1. Al3CuIrMo (space group P2/m): SevenNet-0 (machine-learned potential) K0 128 GPa
2. CuAgPt2 (space group P4mm): DFT (PBEsol) stiffness matrix element C13 173.2 GPa, stiffness matrix element C33 232.8 GPa, stiffness matrix element C44 87.99 GPa, Drude ħω_p (rms average over x, y and z) 6.120 eV, basal-plane Drude plasma energy ħω_p 6.798 eV, Drude ħω_p (c-axis component) 4.466 eV
3. Ca4As2HBr (space group R-3m), on the lattice of Sr4As2HBr: r2SCAN meta-GGA lowest Γ-point phonon frequency excluding acoustic modes (imaginary reported as negative) -291.5 cm^-1, ε∞ (isotropic average) 5.294, mean long-wavelength refractive index 2.301, extraordinary minus ordinary refractive index -0.160
4. Sn2Mg4BaSi (space group P4/mmm): SCAN+rVV10 E_f -0.41 eV atom⁻¹
5. AuCa4 (space group Pm-3m), keeping the Ca4Ni lattice: DFT (PBEsol) electrical resistivity at 300 K 19.6 μΩ-cm
6. PbAg4SiS6 (space group Cm): DFT-LDA transverse sound velocity vt of the polycrystalline aggregate 1.590 km/s, Debye temperature from elastic constants 191.8 K
7. AuAg3TeSe (space group R3): DFT (PBEsol) frequency of the highest optical mode at Γ in the computed cell 205.8 cm^-1, enthalpy of mixing ΔH_mix from the R32 end members Ag3AuSe2 and Ag3AuTe2 -2.054 meV atom⁻¹
8. ZnSc2O4 (space group R3m): DFT (PBEsol) theoretical bandgap 2.75 eV
9. LiBGeO4 (space group I-4): HSE06 hybrid DFT average volume per atom 10.0 A^3/atom [measured: volume = 9.99 Å³/atom (diffraction)]
10. AuZr2C (space group P6_3/mmc): TM DOS within ~0.2 eV of EF 0.862 states/eV per atom
11. mercuric silicofluoride (space group R-3): PBE0 theoretical smallest valence-to-conduction band gap at the same k-point 6.348 eV, arithmetic mean of the Voigt and Reuss shear moduli 14.07 GPa, isotropic Young's modulus in the Voigt–Reuss–Hill (VRH) scheme 34.16 GPa, stiffness matrix element C11 34.95 GPa, stiffness matrix element C12 1.02 GPa, stiffness matrix element C13 18.16 GPa
12. Cs2Rb4OTe2 (space group C2/m): r2SCAN meta-GGA (remark: doubtful) hole effective mass (harmonic mean over directions) 4.700 mₑ
13. Al4AsSe3 (space group I4/mmm), keeping the Al4AsS3 lattice: DFT (PBEsol) (remark: without LO-TO splitting) highest phonon wavenumber at q = 0 (without LO–TO splitting) 299 cm^-1
14. Rb2K2Cs4Se3S (space group Fmm2): GAM E_f -0.89 eV atom⁻¹
15. Sr2InO4 (space group I4/mmm): SevenNet-0 (machine-learned potential) lowest Γ-point phonon frequency excluding acoustic modes (imaginary reported as negative) 37.67 cm^-1
16. Cd2KRbCl4Br2 (space group I4/mmm): DFT-LDA transverse sound velocity vt of the polycrystalline aggregate 1.981 km/s, Debye temperature from elastic constants 216.9 K
17. germanium(IV) oxide (space group C2): r2SCAN meta-GGA ε∞ (isotropic average) 2.606, mean long-wavelength refractive index 1.614 [measured: GeO2 (P42/mnm): electronic permittivity = 4.1 (in the basal plane); GeO2 (amorphous): refractive index = 1.607 (at 589 nm)]
18. Ga2Cd3 (space group P-3m1): DFT-LDA DOS within ~0.2 eV of EF 0.320 states/eV per atom, stiffness matrix element C11 64.32 GPa, stiffness matrix element C12 58.50 GPa, stiffness matrix element C13 45.10 GPa, stiffness matrix element C33 74.99 GPa, stiffness matrix element C44 0.96 GPa
19. La2ScInN (space group P4/mmm): TM DOS within ~0.4 eV of EF 0.762 states/eV per atom
20. SnSrSe2 (space group Cm): HSEsol theoretical smallest valence-to-conduction band gap at the same k-point 0.759 eV
21. KGeP (space group R3m): DFT (PBEsol) K0 39 GPa
22. Pd3AuW2 (space group Pmm2), uniaxially strained by +2.4% along [001], zero transverse strain: EAM (force field) (remark: without LO-TO splitting) highest phonon wavenumber at q = 0 (without LO–TO splitting) 167 cm^-1
23. Mo3NbTi (space group R3m): OFR2 E_f -0.15 eV atom⁻¹
24. In2AgAsTe2 (space group I-4m2): DFT-LDA average volume per atom 30.1 A^3/atom
25. aluminium nitride, uniaxial strain ∥ [0001]: -0.5%: PET-OMat-S (machine-learned potential) average volume per atom 10.6 A^3/atom [measured: unstrained AlN (P63mc): volume = 10.43 Å³/atom (diffraction)]
26. Ti2CoS3 (space group P6322): r2SCAN meta-GGA (remark: not the ground state) net spin moment 0.74 μ_B/atom
27. BaCa3O4 (space group P4/mmm): HSE06 hybrid DFT average volume per atom 16.0 A^3/atom
28. TaZr2Se4Te2 (space group C2/m): HSE06+D3(BJ) average volume per atom 24.0 A^3/atom
29. GeSi2 (space group I-4m2), uniaxial strain ∥ [001]: -1.2%: PBE0 theoretical smallest valence-to-conduction band gap at the same k-point 1.628 eV
30. InTi3 (space group I4/mmm), uniaxial strain ∥ [001]: +1%: DFT (PBEsol) average volume per atom 17.5 A^3/atom
31. GaIn3NSb3 (space group Pm): DFT (PBEsol) DOS within ~0.2 eV of EF 0.280 states/eV per atom
32. Sn2Au (space group R-3m): rSCAN theoretical bandgap 0.00 eV [measured: Sn2Au (Pbca): band gap = 0 eV (a metal, no gap)]